DFT results

* Pt3CuAl6 in P3m1, (11-20)-oriented surface, 4.2 Å thick film: HSE06 calculated energy gap 0.00 eV
* CoNiSn4 in R-3m: HISS calculated energy gap 0.00 eV
* VHf2NbC4 in C2/m: HSEsol calculated energy gap 0.00 eV
* rutile tin dioxide in P42/mnm, (101)-oriented surface, 10.7 Å thick film: HSE06 calculated energy gap 2.27 eV [experiment: bulk SnO2 (P42/mnm): band gap 3.6 eV (300 K, optical)]
* IrNiSe4 in C2/m, sheet, 3 layers thick: r2SCAN+D3(BJ) calculated energy gap 0.00 eV
* SrCaNF in R3m: HSE06 calculated energy gap 2.88 eV
* NiSiP2 in P3m1, (11-20)-oriented surface, 5.2 Å thick film: TASK calculated energy gap 0.00 eV
* CrMoCN in P3m1: PBEsol calculated energy gap 0.00 eV
* Ta2AgF12 in P-1: HSE06+D3(BJ) calculated energy gap 0.00 eV
* LuBiO3 in R3c: HISS calculated energy gap 4.97 eV
* V5Mn6Si in Cmmm, (010)-oriented surface, 6.0 Å thick film: r²SCAN (remark: doubtful) calculated energy gap 0.00 eV
* Mg6AuGa, (100) film, about 7 Å thick ({110} on the underlying tetragonal axes), with Cd for the outermost Mg: PBEsol calculated energy gap 0.00 eV
* AgGePS in R3m: r²SCAN calculated energy gap 0.14 eV
* Ti4TaN4 in I4/m, (100)-oriented surface, 13.3 Å thick film: PBEsol calculated energy gap 0.00 eV
* cobalt pyrophosphate in P21/c, (010)-oriented surface, 9.7 Å thick film: HISS (remark: not the ground state) calculated energy gap 5.98 eV
* Mg2Cd3S2Te3 in I-4m2: HSE06 calculated energy gap 2.07 eV